Calculated properties

When ordered Si0.25Ge0.75O2 (P-4) is calculated with hybrid DFT (HSE06), the cell volume per atom is 16.1 Å³ per atom.

When Ga3AlPAs3 (Pmm2) (+1% biaxial strain in the (001) plane) is calculated with DFT (r2SCAN), the cell volume per atom is 22.4 Å³ per atom.

When LiCd2AlSe4 (I-4) (pressurized to 2 GPa) is calculated with DFT (r2SCAN), the cell volume per atom is 24.7 Å³ per atom.

We ran SevenNet-l3i5 (machine-learned potential) on In2Al2GaN4As (Imm2) and found that its cell volume per atom is 14.7 Å³ per atom.

When Mg2BeSe3 (Cc) is calculated with HSEsol+SOC, the cell volume per atom is 22.4 Å³ per atom.

We ran DFT (r2SCAN) on Ba2Ni2In (R-3m) and found that its cell volume per atom is 33.4 Å³ per atom.

We ran rVV10 on HfTeS4 (C2/m) and found that its cell volume per atom is 24.1 Å³ per atom.

When HfTi2GeC4 (P3m1) is calculated with DFT (r2SCAN), the cell volume per atom is 13.5 Å³ per atom.

We ran SevenNet-0 (machine-learned potential) on Ti3N (R-3c) and found that its cell volume per atom is 13.9 Å³ per atom.

We ran optB86b-vdW on SrMgO2 (P3121) and found that its cell volume per atom is 15.4 Å³ per atom.

In the lab, unstrained YTaO4 (P2/c) shows a volume of 12.21 Å³/atom (diffraction). When M-YTaO4 (C2/c) (+1% uniaxial strain along [100]) is calculated with DFT (r2SCAN), the cell volume per atom is 12.3 Å³ per atom.

When ordered In0.2Ga0.8As (R3m) is calculated with DFT (r2SCAN), the cell volume per atom is 23.9 Å³ per atom.

When MgPd3Pt2 (P-3m1) is calculated with DFT (r2SCAN), the cell volume per atom is 15.3 Å³ per atom.

We ran hybrid DFT (HSE06) on CdIn2SnAs4 (I-42m) and found that its cell volume per atom is 28.4 Å³ per atom.

When K2TeI4 (I4/mmm) is calculated with DFT-PBEsol, the cell volume per atom is 42.9 Å³ per atom.

We ran r2SCAN+SOC on RbInSnBr6 (P312) and found that its cell volume per atom is 39.2 Å³ per atom.

Experimentally, MoIr (Pmma) has a volume of 14.64 Å³/atom (diffraction). We ran vdW-DF3-opt1 on MoIr (P4/mmm) and found that its cell volume per atom is 14.7 Å³ per atom.

We ran r2SCAN+rVV10 on W2Se3Te (P3m1) (-1.5% biaxial strain in the (0001) plane) and found that its cell volume per atom is 21.3 Å³ per atom.

We ran PET-OMat-S (machine-learned potential) on ordered Al0.5In0.5Pt (Pmm2) and found that its cell volume per atom is 18.9 Å³ per atom.

Experimentally, unstrained MoPt2 (Immm) has a volume of 14.77 Å³/atom (diffraction). When MoPt2 (Immm) (-1.6% biaxial strain in the (100) plane) is calculated with HISS, the cell volume per atom is 14.5 Å³ per atom.

When K2NaIrH6 (Fm-3m) is calculated with DFT (r2SCAN), the cell volume per atom is 12.9 Å³ per atom.

We ran PET-MAD-S 1.6 (machine-learned potential) on HgCd2S2Te (P3m1) and found that its cell volume per atom is 28.6 Å³ per atom.

Measurements on unstrained In6WO12 (R-3) find a volume of 12.19 Å³/atom (diffraction). We ran DFT (r2SCAN) on In6WO12 (R-3) (uniaxial [0001] strain of -1.2%) and found that its cell volume per atom is 12.3 Å³ per atom.

When Mg5VO6 (C2/m) is calculated with MACE-MPA-0 (machine-learned potential), the cell volume per atom is 10.0 Å³ per atom.

We ran hybrid DFT (HSE06) on LiSrCuF6 (P312) (uniaxial [1-100] strain of +0.75%) and found that its cell volume per atom is 13.3 Å³ per atom.

When ordered WS1.5Te0.5 (P3m1) (uniaxial [11-20] strain of -1%) is calculated with r2SCAN+D3(BJ), the cell volume per atom is 19.4 Å³ per atom.

Experimentally, MoAs2 (C2) has a volume of 16.77 Å³/atom (diffraction). We ran mBEEF on MoAs2 (C2/m) and found that its cell volume per atom is 16.4 Å³ per atom.

When Zr4PtAg (P4/mmm) is calculated with DFT-PBEsol, the cell volume per atom is 20.1 Å³ per atom.

We ran r2SCAN+D4 on BaSrMgP2 (Cm) and found that its cell volume per atom is 28.6 Å³ per atom.

When double perovskite K2LiInF6 is calculated with DFT (r2SCAN), the cell volume per atom is 13.8 Å³ per atom.

In experiments on CuAl (C2/m), the volume is 14.03 Å³/atom (diffraction). We ran MS-PBEl on CuAl (P4/mmm) and found that its cell volume per atom is 13.1 Å³ per atom.

We ran vdW-DF3-opt2 on CTe (P213) and found that its cell volume per atom is 19.7 Å³ per atom.